ScGaP2O8 (space group P-4) was studied in SevenNet-l3i5 (machine-learned potential), where its E_f equals -2.47 eV/atom.

S substituting for C in rock-salt HfC (space group Fm-3m) (1 in 27) was studied in DFT-PBEsol, where its DOS within ~0.4 eV of EF equals 0.159 states/eV per atom.

Measurements on bulk Rb2PtI6 (Fm-3m) find an optical gap of 1.33 eV (powder). Within DFT-PBEsol, a Rb2PtI6(111) slab (space group Fm-3m) (6.4 Å film) is found to have a calculated Eg of 0.87 eV.

When BN (cubic, F-43m) is measured, the electron affinity is -0.3 eV. Within HSE06@PBE, a nanosheet of BN (space group Fmm2) (3 layers) is found to have a CBM depth below vacuum of 1.39 eV.

Si3SnC2 (space group P321) was studied in DFT-r2SCAN, where its harmonic mean of the directional hole effective masses equals 0.316 mₑ, its highest Γ-point phonon frequency of the simulation cell equals 839.3 1/cm and its mixing enthalpy with respect to P-6m2 SiSn and P-6m2 SiC equals 239.6 meV/atom.

Within MACE-MPA-0 (machine-learned potential), a nanosheet of AlGa3TeSeS2 is found to have an average in-plane Young's modulus Y2D of 53.73 N/m and a mixing energy relative to isostructural Ga4TeSeS2 and Al4TeSeS2 sheets of -40.37 meV/atom.

Within DFT-PBEsol, neutral Ga_Sb (site 4 of 5) in In3GaAlSb5 (space group R3m) (40-atom cell) (remark: doubtful) is found to have a total spin moment per cell of 0.488 μ_B and a maximum local spin moment of 0.037 μ_B.

Within DFT-r2SCAN, a beta-MnB(001) slab (4.1 Å film) is found to have a net spin moment of 1.48 μ_B/atom.

The (101) surface of tetrataenite (NiFe) (8.1 Å film) was studied in DFT-PBEsol, where its surface energy γ equals 2.51 J/m^2.

Within optB88-vdW, Pd_In in ordered In0.5Ga0.5Te (space group R-3m) (1 in 7) is found to have a DOS within ~0.4 eV of EF of 0.360 states/eV per atom.

Within vdW-DF-C09, a sheet of Al8Te2Se3S3 (space group Cm) (2 layers) (remark: doubtful) is found to have a VBM depth below vacuum of 5.14 eV.

a MgPbO2(100) slab (space group P4/nmm) (4.0 Å film) was studied in HSE06@PBE, where its CBM depth below vacuum equals 2.76 eV.

Experiment gives NiSi (Pnma) a work function of 4.84 eV. Within DFT-PBEsol, the (010) surface of NiSi (space group Pmmn) (8.1 Å film) is found to have a work function φ of 4.95 eV.

Within SevenNet-0 (machine-learned potential), ordered Al1.5Ga0.5O3 (space group R3) is found to have a highest Γ-point phonon frequency of the simulation cell of 699.4 1/cm and a mixing enthalpy with respect to R-3c Al2O3 and R-3c Ga2O3 of 1.264 meV/atom.

Within DFT-PBEsol, neutral V_Zr in B1 ZrN (54-atom cell) is found to have a DOS within ~0.4 eV of EF of 0.278 states/eV per atom.

When KF (Fm-3m) is measured, a = 5.33 Å (sodium chloride structure, 298 K). Within DFT-PBEsol, KF (space group Fm-3m) is found to have a cell length a of 5.292 Å.

Within LAK, a neutral W vacancy in W2B (space group I4/mcm) (under -2% of biaxial strain in the (001) plane, 24-atom cell, W-rich) (remark: doubtful: it includes the strain energy of another functional's geometry) is found to have a defect formation enthalpy ΔHf of 2.40 eV.

Within DFT (LDA), MgZnSi2O6 (space group I222) is found to have a harmonic mean of the directional hole effective masses of 2.574 mₑ.

I_S in a sheet of GaS (1 in 18) was studied in DFT-PBE (remark: doubtful), where its work function φ equals 4.07 eV.

ZrV2W3Si3 (space group Amm2) was studied in DFT-PBE, where its DOS within ~0.4 eV of EF equals 0.599 states/eV per atom.

a PdNiSi2(010) slab (space group P2_1/m) (6.8 Å film) was studied in DFT-PBEsol, where its DOS within ~0.2 eV of EF equals 0.401 states/eV per atom.

Neutral Br_Pb in CsPbBr3 (space group I4/mcm) (30-atom cell) was studied in DFT-PBE, where its calculated HOMO-LUMO energy gap ΔEHL equals 0.000 eV.

The (001) surface of MnFeGaAs (space group P21) (9.4 Å film) was studied in DFT-PBEsol (remark: doubtful), where its DOS within ~0.2 eV of EF equals 0.638 states/eV per atom, its spin polarisation in the vicinity of the Fermi level equals 2.44 % and its maximum local spin moment equals 2.571 μ_B.

Within DFT-PBEsol, a CuZnS4(001) slab (space group P2_1/c) (5.9 Å film) is found to have a DOS within ~0.2 eV of EF of 0.343 states/eV per atom.

Within r2SCAN+rVV10, ordered As2S1.5Se1.5 (space group Cm) (remark: doubtful) is found to have a harmonic mean of the directional hole effective masses of 0.352 mₑ.

a Li3LaCSe(11-20) slab (space group P3m1) (8.1 Å film) was studied in DFT-PBE, where its VBM depth below vacuum equals 3.22 eV.

zinc-blende SiGe (space group F-43m) was studied in GFN1-xTB (tight binding), where its highest Γ-point phonon frequency of the simulation cell equals 332.8 1/cm and its ΔE_mix vs. Fd-3m Ge and Fd-3m Si equals -52.28 meV/atom.

Within DFT-PBE, the (010) surface of In4NPAs2 (space group Cm) (6.2 Å film) is found to have a calculated direct band gap of 0.766 eV.

Sc_Sn in SnOS (space group P2_13) (1 in 8) was studied in DFT-PBEsol, where its cell length a equals 5.712 Å, its mean dopant-site bond length (CN = 3) equals 2.087 Å and its relative change in volume per atom equals -0.847 %.

Measurements on bulk KBiS2 (alloy, Fm-3m) find a band gap of 1.23 eV (diffuse reflectance). a β-KBiS2(10-10) slab (7.2 Å film) was studied in PBE+D3 (remark: doubtful: the gap is so narrow that the bands may be crossed or inverted), where its calculated direct band gap equals 0.058 eV.

Neutral V_Al in ordered Sc0.5Al0.5N (space group Cmmm) (under +1.6% of biaxial strain in the (110) plane ({100} on the underlying cubic axes), 32-atom cell) was studied in DFT (LDA), where its maximum local spin moment equals 0.086 μ_B.

a Li2CaSiO4(100) slab (space group I-42m) (10.1 Å film) was studied in DFT-PBEsol, where its CBM depth below vacuum equals 2.96 eV.